DFT results

r2SCAN predicts that orthorhombic magnesium zinc sulfide (MgZn₂S₃) (Cmc2₁) has a density of 3.38 g/cm³, an energy above competing phases of 16 meV/atom and a cohesive energy of 3.44 eV/atom.
the study of a defect (r2SCAN, against HSE06's band edges, with one trapped carrier's self-interaction removed) gives the Brᵢ defect in orthorhombic Sn₃GeO₈ (Immm) a defect's formation energy in mid-gap, under the growth that favours it of 6.89 eV and an interstitial's formation energy in mid-gap, from its element of 5.81 eV.
DD-r2SCANH with spin-orbit coupling predicts that orthorhombic CaZrO₃ has a calculated band gap of 6.65 eV.
r2SCAN predicts that wurtzite-derived ZnSiN₂(210) surface has a surface energy of 2.23 J/m².
the study of a defect (r2SCAN+rVV10, against HSE06's band edges) predicts that interstitial Se in Ag2MgGeSe4 (I-4) has a defect's formation energy in mid-gap, under the growth that favours it of 1.10 eV and an interstitial's formation energy in mid-gap, from its element of 1.09 eV.
r2SCAN gives Sm3SnN (Pm-3m) a volume of 23.7 Å³ per atom.
DD-RSH-CAM with spin-orbit coupling gives orthorhombic LaAsS (Pnma) a calculated excess of the least direct gap over the band gap by DD-RSH-CAM of 0.06 eV.
r2SCAN gives ScMoN2 (P63/mmc) a volume of 10.4 Å³ per atom.
r2SCAN+rVV10 predicts that trigonal iron aluminum germanide (Fe₃Al₂Ge) (P3̄m1) (no spin) has a volume of 11.3 Å³ per atom.
r2SCAN predicts that monoclinic Ag₂CdGeTe₂Se₂ (C2) has an electronic permittivity by r2SCAN of 10.45.
HSE06 predicts that tetragonal silver beryllium tin telluride (Ag₂BeSnTe₄) (I4̄2m) has a complexity factor of the holes in HSE06 of 0.7, a hole mass in HSE06, in the lightest direction of 0.14 mₑ, a hole mass in HSE06, in the heaviest direction of 0.49 mₑ, a least vertical distance from the holes' band to the next, near its edge, in HSE06 of 0.18 eV, an assured complexity factor of the holes in HSE06 of 0.7 and an assured density-of-states mass of the holes in HSE06 of 0.15 mₑ.
r2SCAN+U gives rhombohedral zinc iron chromium oxide (Zn₂Fe₃CrO₈) (R3̄m) a net magnetic moment of 0.86 μB per atom.
HSE06 gives BaAl2O4 (P6322) a calculated least direct gap of 5.81 eV. In experiments on BaAl2O4 (P63), the band gap is 5.8 eV (approximate).
r2SCAN+rVV10 predicts that wurtzite-stannite Cu₂MnSiSe₄ has a bulk modulus of 70 GPa.
r2SCAN+rVV10 predicts that SrGa(HAsO4)(AsO4)·2H2O (P21) (no spin) has a calculated band gap of 4.02 eV.
r2SCAN predicts that monoclinic Zr₈Ge₇OsO₃₂ (C2) has a volume of 10.6 Å³ per atom.
r2SCAN+rVV10 gives Ba2Nb2TeO10 (Pbca) a bulk modulus of 87 GPa.
HSE06 predicts that monoclinic thallium mercury selenide (TlHg₃Se₂) (C2/m) has a calculated band gap of 0.19 eV.
r2SCAN+D4 gives rhombohedral Sb₂TeSe₂ (R3m) a step in the vacuum level across a free layer of 0.55 eV.
HSE06 predicts that orthorhombic SrAl₂SiO₃N₂ (P2₁2₁2₁) has a calculated band gap of 4.44 eV.
r2SCAN+rVV10 gives the (102) surface plane of tetragonal silver zinc indium telluride (AgZn₂InTe₄) (I4̄2m) an ionization potential of 5.35 eV.
r2SCAN predicts that tetragonal scandium molybdenum germanide (ScMoGe) (I4/mmm) has a bulk modulus of 136 GPa.
r2SCAN predicts that the (112) surface plane of orthorhombic zirconium chromium silicide (ZrCrSi) (Pnma) has a surface energy of 2.02 J/m².
DD-RSH-CAM with spin-orbit coupling gives grumiplucite (Bi₂HgS₄) a calculated excess of the least direct gap over the band gap by DD-RSH-CAM of 0.00 eV.
the study of a defect (r2SCAN, against HSE06's band edges) predicts that interstitial Mg in vysotskite (PdS) (P42/m) has a defect's formation energy in mid-gap, under the growth that favours it of 0.89 eV and an interstitial's formation energy in mid-gap, from its element of -1.61 eV.
r2SCAN predicts that the (116) surface plane of tetragonal strontium platinum zinc phosphide (Sr₂Pt₇ZnP₃) (I4̄m2) has a surface energy of 0.99 J/m².
r2SCAN predicts that orthorhombic Ca-Au compound CaAu₂(011) surface (Imma) has a surface energy of 0.73 J/m².
r2SCAN+rVV10 predicts that orthorhombic Zr-Al compound Zr₂Al₃(120) surface (Fdd2) has a surface energy of 2.01 J/m².
PET-OMATPES, in a cluster expansion on structures that the potential relaxed and DFT didn't gives cubic cobalt iron silicide (Co₂FeSi) (Fm3̄m) (pair: Co Fe) a disordering temperature by a learned potential's cluster expansion of 3730 K, a share of antisites at 1000 K by a learned potential's cluster expansion of 0.7 % and an ordering energy by a learned potential's cluster expansion of 150 meV per atom.
r2SCAN gives rhombohedral lanthanum zinc nickel oxide (La₂ZnNiO₆) (R3̄) a volume of 11.5 Å³ per atom.
r2SCAN predicts that tetragonal lithium silver gallium sulfide (LiAgGa₂S₄) (I4̄) has an electronic permittivity by r2SCAN of 5.37.
HSE06+D3 gives Na2Mo3Te3O16 (C2) a volume of 13.5 Å³ per atom. As measured, it has a volume of 13.95 Å³/atom (153 K, diffraction).